Simulation summary

DFT-PBEsol run on CuGaSSe (Cc, monoclinic) finished: directional harmonic mean hole mass ⟨1/m_h*⟩⁻¹ = 0.227 m_e
DFT-PBEsol run on ordered PtGe₀.₅Si₀.₅ (Pmn2₁, orthorhombic), biaxially strained by +0.5% in the (010) plane finished: density of states within about 0.2 eV of the Fermi energy = 0.249 states/eV per atom
DFT-PBEsol run on BaCaTi2O6 (P4/mmm), +3% biaxial strain in the (001) plane finished: lattice strain Δd/d_0 of the (001) planes = -1.675 %
optB88-vdW run on 1T-ZrSe2 (P-3m1), on the lattice of SnSe2 finished: elastic stiffness constant C33 = 40.01 GPa, elastic stiffness constant C44 = 14.13 GPa, Poisson's ratio (Voigt–Reuss–Hill average) = 0.206
DFT-PBEsol run on CdPbSSe (R3m, rhombohedral), biaxially strained by +1.5% in the (11-20) plane finished: unit-cell parameter a = 4.107 angstrom, c-axis length = 20.22 angstrom, mass per unit volume = 7.374 g/cm^3, mean nearest-neighbour (NN) spacing = 2.810 angstrom, shortest Pb–neighbor distance in the first coordination shell = 2.971 angstrom, d_max from Pb to its first coordination shell = 3.026 angstrom
PBE+D3(BJ) run on epsilon-InSe, (0001) in-plane biaxial strain of -2.4%, no out-of-plane cell relaxation finished: total energy per atom referenced to zero strain = 9.549 meV/atom, direction-averaged in-plane stress σ_ip (positive for tension) = -2.271 GPa
PET-OMat-S (machine-learned potential) run on Zr₃NiSi₄ (Pm, monoclinic) finished: formation enthalpy = -0.6 eV per atom
RPBE run on ordered In₀.₅Ga₀.₅P₀.₅Sb₀.₅ (Pmm2, orthorhombic) (remark: doubtful: the gap is so narrow that the bands may be crossed or inverted) finished: computed E_g (direct) = 0.255 eV
PBEsol+U run on Ti2N2FBr (Pmm2) finished: computed E_g (direct) = 0.861 eV
SevenNet-0 (machine-learned potential) run on Sb₄O₅S₅ (P-1, triclinic) (remark: without LO-TO splitting) finished: highest Γ-point phonon frequency = 901 1/cm
HSE06@PBE run on ordered H₂Mg₀.₅Cd₀.₅O₂, 2D form finished: valence band maximum below the vacuum level = 5.5 eV
DFT-HSE06 run on CuGaO2 (Pna21), -0.5% biaxial strain in the (100) plane finished: computed electronic band gap = 1.3 eV; vs measured: unstrained CuGaO2 (Pna21): band gap 1.47 eV (powder, diffuse reflectance absorption edge)
DFT-PBEsol run on TaSiCSn (P3m1, trigonal) finished: atomic volume = 17 A^3/atom
DFT-PBEsol run on HoNiSb (F-43m) (remark: without LO-TO splitting) finished: highest Γ-point phonon frequency = 169 1/cm
DFT-PBEsol run on ordered Hf₀.₅Ti₀.₅Si₂ (Amm2, orthorhombic) finished: unit-cell parameter a = 3.598 angstrom, cell parameter along the b axis = 3.585 angstrom, c-axis length = 13.88 angstrom, mass per unit volume = 6.283 g/cm^3, mean nearest-neighbour (NN) spacing = 2.521 angstrom, shortest Ti–neighbor distance in the first coordination shell = 2.593 angstrom
DFT-PBEsol run on ordered Li₂Si₀.₅Ge₀.₅O₃ (Cm, monoclinic), uniaxial strain ε = +1.2% along [001] finished: CBM effective mass = 0.57 m_e